{"formula": "PtPd5", "sg": "P-6m2, #187", "xc": "DFT-PBEsol", "softest optical mode frequency at q = 0 (negative if unstable) [cm⁻¹]": 32.04, "phonon contribution to the basal-plane electrical resistivity at 300 K [uOhm cm]": 16.20, "phonon-limited resistivity along the c axis at 300 K [uOhm cm]": 23.64, "electron MFP at 300 K [nm]": 3.593}
{"formula": "ordered Mg0.25Cd0.75Se0.25Te0.5S0.25", "sg": "Pm, #6", "xc": "MACE-MPA-0 (machine-learned potential)", "transverse sound velocity v_t of the polycrystalline aggregate [km/s]": 1.724, "Debye temperature from elastic constants [K]": 181.9}
{"formula": "ordered Mg0.5Zn0.5Se0.25Te0.75", "sg": "P-4m2, #115", "case": "+1.5% shear, axes [100] and [001]", "xc": "DFT-r2SCAN", "strain energy E_s [meV per atom]": 0.467, "shear stress τ [GPa]": 0.338}
{"formula": "AgZn2GaS4", "sg": "I-42m, #121", "xc": "DFT-r2SCAN", "static k value": 8.8}
{"formula": "zinc germanium nitride", "sg": "R-3m, #166", "xc": "PET-OMat-S (machine-learned potential)", "formation energy from the elements [eV per atom]": 0.18}
{"formula": "TiAgZnCd", "sg": "P4mm, #99", "case": "at the lattice parameters of TiAgZnIn", "xc": "DFT-PBEsol", "electronic DOS in a window of about ±0.2 eV centered on the Fermi energy [states/eV per atom]": 0.753, "Fermi-surface average of v_F [10⁵ m/s]": 3.943, "ħω_p (directional average) [eV]": 4.758, "bare in-plane plasma frequency ω_p,ab [eV]": 4.926, "ω_p ∥ c [eV]": 4.404, "mean ρ_0 × λ over crystal directions [10⁻¹⁶ Ω m²]": 10.45}
{"formula": "Ba3O2Se", "sg": "P-3m1", "xc": "DFT-PBEsol", "electron effective mass [m0]": 0.46}
{"formula": "lithium manganese(III) oxide", "sg": "P2/c, #13", "xc": "DFT-PBEsol", "atomic volume [Å³/atom]": 9.0, "experiment": "LiMnO2 (Pmmn): volume 9.26 Å³/atom (diffraction)"}
{"formula": "TaZnGaMg", "sg": "I-4m2", "case": "on the lattice of TaZnGaAl", "xc": "DFT-r2SCAN", "softest optical mode frequency at q = 0 (negative if unstable) [cm⁻¹]": 98.52}
{"formula": "RaBaSrSe3", "sg": "C2/m, #12", "xc": "DFT-PBEsol", "remark": "doubtful: it relaxed to a cell whose proportions differ from the given one's by over 8%", "electron effective mass [m0]": 0.40}
{"formula": "SrPdCuGe2", "sg": "I-4m2, #119", "case": "pressure: 12 GPa", "xc": "DFT-PBEsol", "electronic DOS in a window of about ±0.2 eV centered on the Fermi energy [states/eV per atom]": 0.455}
{"formula": "ordered Cd0.4Hg0.4Zn0.2Te", "sg": "R3m, #160", "xc": "Stillinger-Weber (force field)", "atomic volume [Å³/atom]": 32.6}
{"formula": "KInO2", "sg": "P6_3/mmc, #194", "xc": "DFT-r2SCAN", "volumetric mass density [g/cc]": 5.337, "average distance from each atom to its closest neighbor [angstrom]": 2.343, "lattice parameter a [angstrom]": 3.306, "c-axis lattice parameter [angstrom]": 12.23, "mean distance between the indium site and the 6 closest atoms [angstrom]": 2.222}
{"formula": "WTi4C5", "sg": "P-6m2, #187", "xc": "MACE-MPA-0 (machine-learned potential)", "formation energy from the elements [eV per atom]": -0.28}
{"formula": "BaCaPBr", "sg": "R3m, #160", "xc": "DFT-PBEsol", "softest optical mode frequency at q = 0 (negative if unstable) [cm⁻¹]": 67.51, "mean clamped-ion dielectric constant": 6.045, "average lattice thermal conductivity at 300 K [W m⁻¹ K⁻¹]": 1.342, "κ_L (⊥ c, 300 K) [W m⁻¹ K⁻¹]": 1.559, "c-axis phonon thermal conductivity κ_ph at T = 300 K [W m⁻¹ K⁻¹]": 0.908, "isotropic average of the lattice thermal conductivity tensor at 300 K in the absence of isotopic disorder [W m⁻¹ K⁻¹]": 1.348}
{"formula": "hcp indium", "xc": "DFT-PBEsol", "atomic volume [Å³/atom]": 25.7, "experiment": "In (I4/mmm): volume 26.14 Å³/atom (diffraction)"}
{"formula": "Ti2Si5C7", "sg": "R3m", "xc": "WC", "remark": "doubtful: it includes the strain energy of another functional's geometry", "formation energy from the elements [eV per atom]": -0.17}
{"formula": "Hf2C", "sg": "P-31m, #162", "xc": "DFT-PBEsol", "atomic volume [Å³/atom]": 15.8}
{"formula": "BaSr4N2O2", "sg": "C2/m, #12", "xc": "DFT-PBEsol", "electron effective mass [m0]": 0.31}
{"formula": "CdSiBi2", "sg": "I-42d, #122", "xc": "optPBE-vdW", "remark": "without LO-TO splitting", "ω_max(Γ) [cm⁻¹]": 278}
{"formula": "CsNaS", "sg": "P6_3/mmc, #194", "xc": "DFT-PBEsol", "n_∞ (orientational average)": 1.972, "signed birefringence (n_ε − n_ω)": 0.082}
{"formula": "NiMoP2", "sg": "P63/mmc", "xc": "vdW-DF2", "formation energy from the elements [eV per atom]": -0.37}
{"formula": "barium disilicide", "sg": "P6/mmm, #191", "xc": "PBEsol+U", "softest optical mode frequency at q = 0 (negative if unstable) [cm⁻¹]": -82.55}
{"formula": "Bi2O2Te", "sg": "I4/mmm", "case": "+3% uniaxial strain along [001]", "xc": "DFT-r2SCAN", "atomic volume [Å³/atom]": 20.7}
{"formula": "PtNi2Al", "sg": "I-4m2", "xc": "PBEsol+DMFT", "long-time d-shell moment in the paramagnet (maximum over sites) [μB]": 0.297, "instantaneous d-shell moment (maximum over sites) [μB]": 1.022, "quasiparticle mass enhancement 1/Z": 1.784}
{"formula": "SnGe2O6", "sg": "Ima2", "case": "on the lattice of SnSi2O6", "xc": "DFT-r2SCAN", "softest optical mode frequency at q = 0 (negative if unstable) [cm⁻¹]": -111.1}
{"formula": "ordered Sn0.25Ge0.75", "sg": "P-4m2, #115", "xc": "DFT-HSE06", "computed energy band gap [eV]": 0.00}
{"formula": "Li2TlSbBr6", "sg": "R-3, #148", "xc": "optB88-vdW", "elastic stiffness coefficient c13 [GPa]": 9.08, "elastic stiffness coefficient c33 [GPa]": 19.16, "elastic stiffness coefficient c44 [GPa]": 5.91, "Hill-averaged Poisson ratio": 0.291, "v_L (polycrystal) [km/s]": 2.445, "transverse sound velocity v_t of the polycrystalline aggregate [km/s]": 1.328}
{"formula": "ZnAlGaSe2STe", "sg": "P1, #1", "xc": "DFT-HSE06", "remark": "without LO-TO splitting", "ω_max(Γ) [cm⁻¹]": 406}
{"formula": "Ti2CGe MAX phase", "sg": "P63/mmc", "case": "+0.5% biaxial strain in the (10-10) plane", "xc": "DFT-r2SCAN", "c-axis lattice parameter [angstrom]": 12.96, "volumetric mass density [g/cc]": 5.594, "average distance from each atom to its closest neighbor [angstrom]": 2.275, "d_min(C–first shell) [angstrom]": 2.120, "longest C–neighbour distance in the first coordination sphere [angstrom]": 2.128, "out-of-plane strain normal to (10-10) [%]": -0.299, "experiment": "unstrained Ti2CGe (H-phase, hexagonal, P63/mmc): density 5.64 g/cm³ (X-ray); unstrained Ti2CGe (P63/mmc): c = 12.93 Å (powder)"}
{"formula": "MgCd2Zn2S5", "sg": "Imm2", "xc": "DFT-HSE06", "remark": "without LO-TO splitting", "ω_max(Γ) [cm⁻¹]": 388}
{"formula": "Ru3Ni3Ge2Si", "sg": "P-62m, #189", "xc": "MACE-MPA-0 (machine-learned potential)", "atomic volume [Å³/atom]": 12.7}